ordered Ga0.5Al0.5P0.5Sb0.5 in Pmm2 | GGA-PBEsol | atomic volume 24.3 Å³/atom
NiTiZr2 in P4/mmm | r2SCAN meta-GGA | atomic volume 18.1 Å³/atom
SnInCo2Fe8 in I4/mmm | PET-OMat-S (machine-learned potential) | atomic volume 12.9 Å³/atom
K2RbSc3Te6 in Cm | r2SCAN meta-GGA | atomic volume 33.4 Å³/atom
NbPt2S3Se3 in P3m1 | vdW-DF3-opt2 | atomic volume 20.0 Å³/atom
ordered HgS0.4Se0.4Te0.2 in R3m | TM | atomic volume 28.9 Å³/atom
red copper oxide (Cu2O) in Pn-3m | DFT-LDA | atomic volume 12.1 Å³/atom; vs experiment: volume = 12.96 Å³/atom (diffraction)
MoMgS4 in P2/c | GGA-PBEsol | atomic volume 19.8 Å³/atom
NbZrHfN2 in R3m | PET-OMAD-S (machine-learned potential) | atomic volume 13.3 Å³/atom
ordered In0.2Al0.8Sb0.8As0.2 in Cm | PBEsol+D3(BJ) | atomic volume 28.3 Å³/atom
Hf4BN in Cmmm | SevenNet-0 (machine-learned potential) | atomic volume 16.9 Å³/atom
SnAg2BaS4 in I222 | GGA-PBEsol | atomic volume 24.2 Å³/atom; vs experiment: volume = 24.78 Å³/atom (diffraction)
Rb2CsNbS4 in I-42m | GGA-PBEsol | atomic volume 40.0 Å³/atom
InAl4P3As2 in Imm2, -3.6% biaxial strain in the (001) plane | DFT-LDA | atomic volume 21.0 Å³/atom
HgMg5O6 in P2/m | GGA-PBEsol | atomic volume 10.3 Å³/atom
Sr2ZnBi2 in Cmc21 | r2SCAN0 | atomic volume 33.8 Å³/atom